Calculated properties

1. hexagonal SrLa (space group P6̄m2), (112̄0) surface, thickness t = 5.8 Å: PBEsol ⟨dNN⟩ 3.426 Å, vertical distance between the film's topmost and bottommost nuclei 4.410 Å, shortest nearest-neighbor distance 2.812 Å
2. monoclinic PbGeSi₆C₆Sn₂ (space group Pm): rVV10 lattice parameter a 5.395 Å, length of lattice vector b 3.258 Å, lattice constant c 14.67 Å, crystallographic density Dx 4.881 g/cm³, ⟨dNN⟩ 2.028 Å, conventional unit cell angle β 90.69 °
3. rhombohedral SiC₃ (space group R3m), neutral C monovacancy (next to 4 C), biaxially strained by -0.75% in the (0001) plane ({111} in cubic notation), cell of 28 atoms, silicon-rich conditions: WC (remark: doubtful: it includes the strain energy of another functional's geometry) E_form 4.68 eV
4. MgI2, neutral Mg vacancy in a sheet, 36-atom cell, I-rich: PBEsol E_form 1.26 eV
5. Al, (001) surface, thickness t = 12.1 Å: RPBE electronic density of states near the Fermi level (within about 0.2 eV) 0.419 states/eV per atom
6. hexagonal BN (space group P6̄m2), 2D sheet, thickness of 5 layers: LDA calculated lowest direct bandgap 4.369 eV; vs lab value: BN (hexagonal (layered), P63/mmc): smallest direct gap 6.42 eV (film, 300 K, photocurrent excitation spectroscopy)
7. rhombohedral ordered Mg₀.₆Zn₀.₄O (space group R3̄m), N substituting for O (site 3 of 3), 1 of 20 replaced: PBEsol total magnetic moment per cell 1 μ_B, maximum site-projected spin moment 0.425 μ_B
8. AuCuAl4 (space group I422), (100) surface, 6.2 Å film: PBE+D3 electronic density of states near the Fermi level (within about 0.2 eV) 0.474 states/eV per atom
9. hexagonal ZrSiC₂ (space group P6₃mc), Ta substituting for Zr, 1 of 8 replaced: PBEsol substitution energy 0.44 eV
10. orthorhombic Ti₂As₂O (space group Cmcm): PBE crystallographic density Dx 3.711 g/cm³, ⟨dNN⟩ 2.100 Å, lattice parameter a 11.05 Å, length of lattice vector b 8.291 Å, lattice constant c 5.111 Å, mean Ti NN distance 1.817 Å
11. trigonal ordered Si₀.₅Ge₀.₂₅Sn₀.₂₅ (space group P3m1), (112̄0) surface, 6.1-Å-thick slab passivated with hydrogen: r²SCAN calculated lowest direct bandgap 2.329 eV
12. trigonal ZnHgSTe (space group P3m1), neutral Hg monovacancy, 36-atom supercell, referenced to the pure elements: r2SCAN+D3(BJ) (remark: doubtful: it includes the strain energy of another functional's geometry) E_form 2.19 eV
13. rhombohedral perovskite LaAlO₃, Zr substituting for La, 1 of 8 replaced: PBEsol substitution energy 3.29 eV
14. orthorhombic CdCl₂ (space group Pnnm), (001) surface, thickness t = 9.7 Å: PBEsol VBM depth below vacuum 7.34 eV
15. orthorhombic PtAgCu₂ (space group Pmm2), (110) surface, thickness t = 8.8 Å: WC vacuum work function 4.97 eV
16. rhombohedral YScAl₂N₄ (space group R3̄m), neutral Al monovacancy, 32 atoms/cell: PBEsol average outward movement of the atoms coordinating the defect site 0.125 Å, largest atomic shift in the host crystal 0.141 Å
17. PdNi2 (space group I4/mmm): r²SCAN electronic density of states near the Fermi level (within about 0.4 eV) 1.159 states/eV per atom, spin polarisation of the electronic states near the Fermi level -71.87 %, maximum site-projected spin moment 0.820 μ_B
18. rock-salt GdS, (110) surface, thickness t = 9.8 Å: PBE+D4+U (remark: not the ground state; doubtful: it includes the strain energy of another functional's geometry) specific surface energy 1.29 J m-2
19. trigonal Hf₄Al₂CN (space group P3̄m1), neutral C on the N site, 32-atom supercell, referenced to the pure elements: PET-OMAD-S (machine-learned potential) E_form 1.48 eV
20. monoclinic Ga₄AlSb₂As₃ (space group Cm): PBE+D3(BJ) (remark: doubtful: the gap is so narrow that the bands may be inverted) hole effective mass mh* harmonically averaged over directions 0.060 m_0
21. tetragonal CoAgAl₂ (space group P4/mmm), (110) surface, thickness t = 8.1 Å: PBEsol vacuum work function 4.79 eV
22. triclinic NbWMo₂S₈ (space group P1), P substituting for S (site 5 of 8), 1 of 24 replaced: PBEsol (remark: doubtful) electronic density of states near the Fermi level (within about 0.4 eV) 0.286 states/eV per atom
23. monoclinic AgAlCl₄ (space group C2/m): PBE+D3 (remark: doubtful: it includes the strain energy of another functional's geometry) enthalpy of formation -1.27 eV/atom
24. TiNbB4 (space group P6/mmm), Cl substituting for B, 1 in 16: PBE electronic density of states near the Fermi level (within about 0.4 eV) 0.316 states/eV per atom
25. PbSO3 (space group P21/m): HSE06@PBE calculated E_gap 4.43 eV
26. mackinawite (FeS), 2D sheet, thickness of 5 layers: rVV10 (remark: doubtful) electronic density of states near the Fermi level (within about 0.2 eV) 0.534 states/eV per atom
27. rhombohedral GaAlO₃ (space group R3̄), neutral Al monovacancy, 40 atoms/cell: PBEsol average outward movement of the atoms coordinating the defect site 0.189 Å, largest atomic shift in the host crystal 0.287 Å
28. cubic MgCNi₃ (space group Pm3̄m), Li substituting for Mg, 12.5% Li doping: rVV10 (remark: doubtful) electronic density of states near the Fermi level (within about 0.4 eV) 0.662 states/eV per atom
29. monoclinic CdHfO₃ (space group Cm), neutral O monovacancy (site 3 of 6), 30-atom supercell, referenced to the pure elements: PBE E_form 4.09 eV
30. TaWSSe3 (space group P3m1), neutral S vacancy, 24-atom cell, from the pure elements: PET-OMat-S (machine-learned potential) (remark: doubtful: it includes the strain energy of another functional's geometry) E_form 3.05 eV
31. scheelite-type CaSeO₄, neutral Se monovacancy, 24 atoms/cell: PBE+D4 total magnetic moment per cell 2 μ_B, maximum site-projected spin moment 0.460 μ_B
32. tetragonal CaAg₂P₂ (space group I4/mmm): SevenNet-l3i5 (machine-learned potential) C11 100.1 GPa, C12 41.04 GPa, C13 52.01 GPa, C33 104.1 GPa, C44 -1.98 GPa